DFT results

beta-BeO, -3% uniaxial deformation along [100], cell otherwise fixed by DFT-HSE06 -> calculated minimum vertical band gap 9.446 eV, reciprocal of the direction-averaged inverse hole effective mass 2.244 m_0, strain energy per atom 7.482 meV atom⁻¹, axial stress under uniaxial loading (tensile positive) -10.82 GPa [observed: unstrained BeO (wurtzite, P63mc): band gap 10.6 eV]
LiIr2AuO6 (R3) by DFT-PBEsol -> theoretical density 10.60 g cm⁻³, average nearest-neighbor distance ⟨d$_{NN}$⟩ 1.979 Å, length of lattice vector a 5.247 Å, unit-cell parameter c 13.48 Å, average distance from the Au site to its 3 nearest neighbors 2.067 Å
C$_4$H$_4$N$_8$ (P2$_1$/c, no. 14), pressurized to 1 GPa by r2SCAN+D3(BJ) -> calculated electronic band gap 2.43 eV
Ti2Se3 (P21/m) by DFT (LDA) -> density of states within about 0.2 eV of the Fermi energy 0.579 states/eV per atom
InN (R3m, no. 160) by DFT-r2SCAN -> calculated electronic band gap 0.00 eV [observed: InN (phase not stated): band gap 0.7 eV (298 K, low doping, approximate)]
ScZr$_4$In (Cmmm, no. 65) by HSE12s+SOC -> calculated electronic band gap 0.00 eV
Pb$_5$MgSe$_3$S$_3$ (P4/mmm, no. 123) by DFT-PBEsol (remark: without LO-TO splitting) -> top zone-centre optical mode 244 1/cm
C$_3$H$_6$S (P2$_1$/c, no. 14) by HSE06+D3(BJ) (remark: doubtful) -> conduction-band effective mass 3.93 m_0
FeRhAu (P4/nmm, no. 129) by DFT-r2SCAN (remark: doubtful: it relaxed to a cell whose proportions differ from the given one's by over 8%) -> E$_{form}$ -0.02 eV atom⁻¹
Ca$_3$RuS$_6$ (R-3c, no. 167) by DFT-PBEsol -> atomic volume 21.3 A^3/atom
ZrNbNi2Si4 (P4mm) by PET-OMat-S (machine-learned potential) -> K$_0$ 146 GPa
Sc$_5$SeP$_4$ (R-3m, no. 166) by r2SCAN+rVV10 -> atomic volume 19.0 A^3/atom
BaCaCuZn4Ge3 (P-4m2) by HSEsol -> atomic volume 19.4 A^3/atom
Ta$_3$Mn$_8$Cd (P3m1, no. 156) by MACE-MPA-0 (machine-learned potential) (remark: without LO-TO splitting) -> top zone-centre optical mode 262 1/cm
CI3F3Ge (C2/m) by r2SCAN+D3(BJ)-ATM -> reciprocal of the direction-averaged inverse hole effective mass 2.552 m_0
Rb$_3$RhO$_4$ (I4/mmm, no. 139), -2% strain applied along the [100] axis by DFT-HSE06 -> magnetization M 0.25 μ_B/atom
Sn3TiTeSe7 (Cm) by r2SCAN+D3(BJ) -> density of states within about 0.4 eV of the Fermi energy 0.290 states/eV per atom
rutile-type WO$_2$, +1% biaxial strain parallel to (100) by DFT-r2SCAN -> atomic volume 11.2 A^3/atom [observed: unstrained WO2 (P21/c): volume 11.09 Å³/atom (diffraction)]
RuNiCuAl (P4mm) by vdW-DF-cx -> density of states within about 0.2 eV of the Fermi energy 0.978 states/eV per atom, ⟨v$_F$⟩ 2.905 10⁵ m/s
rock-salt KCl (Fm-3m, no. 225) by WC -> K$_0$ 17 GPa [observed: bulk modulus 18.2 GPa (298 K, adiabatic)]
Tl2SeCl4Br2 (I4/mmm), -1.5% biaxial strain in the (001) plane by DFT (LDA) -> conduction-band effective mass 0.55 m_0
Li$_3$AsO$_4$ (P-43n, no. 218) by WC -> calculated electronic band gap 3.94 eV
C$_6$Al$_2$Cl$_{10}$N$_2$S$_4$ (P-1, no. 2), pressurized to 1.5 GPa by DFT (LDA) -> reciprocal of the direction-averaged inverse hole effective mass 2.538 m_0
Mo$_4$Al (I4/m, no. 87) by EAM (force field) -> single-crystal elastic constant C44 80.90 GPa, ν$_{VRH}$ 0.293, polycrystalline longitudinal elastic wave velocity v$_l$ 5.883 km s⁻¹, transverse elastic wave velocity in the polycrystal 3.184 km s⁻¹, Debye temperature from elastic constants 419.9 K
Hf4SnS5Se5 (P3m1) by rVV10 -> atomic volume 24.5 A^3/atom
In3Ag2Co2Sb3 (P3m1), at 2 GPa by OFR2 -> atomic volume 20.3 A^3/atom
ordered Cd$_{0.4}$Hg$_{0.6}$S$_{0.8}$Se$_{0.2}$ (Imm2, no. 44) by MACE-MPA-0 (machine-learned potential) -> atomic volume 27.6 A^3/atom
GaBiSe$_2$Te (P3m1, no. 156) by rev-vdW-DF2 (remark: without LO-TO splitting) -> top zone-centre optical mode 193 1/cm
La$_2$PbI$_2$ (R-3m, no. 166), +0.5% biaxial strain parallel to (001) by HSE06+D3 -> calculated minimum vertical band gap 0.896 eV, median optical transition energy E$_{med}$ 2.899 eV, strain energy per atom 0.373 meV atom⁻¹, average in-plane stress (σ$_{xx}$ + σ$_{yy}$)/2 (tensile > 0) 0.284 GPa
VAg8 (I4/mmm), spins alternating (001) planes by DFT-PBEsol -> magnetization M 0.00 μ_B/atom
Fe8Rh3Pt2Ni3 (Amm2) by SevenNet-0 (machine-learned potential) (remark: doubtful: it relaxed to a cell whose proportions differ from the given one's by over 8%) -> atomic volume 12.9 A^3/atom
CuWS4 (P2/c), at 6 GPa by DFT-r2SCAN -> d$_{max}$ from Cu to its first coordination shell 2.447 Å, (V − V$_0$)/V$_0$ -8.277 %